* Cs1 I1 O6 Ti1 [No. 149], (11$\bar{2}$0) surface plane, 7.8 Å thick: HSE06 hybrid DFT ionization energy 8.52 eV
* ordered Si$_{0.5}$Sn$_{0.5}$ [No. 8], Ga-on-Sn substitution ($\mathrm{Ga_{Sn}}$) (next to 4 Si), x_Ga = 25%: r2SCAN meta-GGA density of states within about 0.4 eV of the Fermi level 0.226 states/eV per atom
* Cl6 In1 Rb1 Sn1 [No. 149]: r²SCAN+D3(BJ)+SOC (remark: doubtful) hole mass (harmonic mean over directions) 6.582 m_e
* Ag1 Ga2 Rh2 [No. 127]: r2SCAN meta-GGA computed band gap 0.00 eV
* ordered Hf$_{0.4}$Zr$_{0.6}$Se$_2$ [No. 12], nanosheet, 2-layer-thick film: DFT-LDA ionization energy 5.76 eV
* MoSi2O6 [C2/c], (001) surface, 9.7 Å film: SCAN+rVV10 ionization energy 7.26 eV
* Ag2 O3 Se1 [No. 14], Sb-on-Se substitution ($\mathrm{Sb_{Se}}$), 1/8 substitution: HSE06 hybrid DFT computed widest gap near the Fermi level 1.621 eV, computed gap between filled and empty levels 1.525 eV, net spin moment of the cell 1 μB, largest spin moment on one atom 0.439 μB; vs experimental value: undoped Ag2 O3 Se1 (P21/c): band gap 3.72 eV (powder, diffuse reflectance)
* ScGe2Sb3Te8 [Cm], sheet, 1 layer: r2SCAN meta-GGA (remark: doubtful) electron affinity 4.53 eV
* MnNiSn [F-43m]: SevenNet-0 (machine-learned potential) volume 17.1 Å³/atom
* Cr1 Rh5 [No. 189]: HSE06 hybrid DFT density of states within about 0.2 eV of the Fermi level 0.835 states/eV per atom
* ordered Zr$_{0.75}$Ti$_{0.25}$S$_2$ [No. 166], nanosheet, 3-layer-thick film: HSE06+D3 ionization energy 6.88 eV
* C1 Ge2 [No. 141], neutral O at an interstitial site ($\mathrm{O_{i}}$), supercell of 30 atoms: r²SCAN+rVV10 density of states within about 0.4 eV of the Fermi level 0.095 states/eV per atom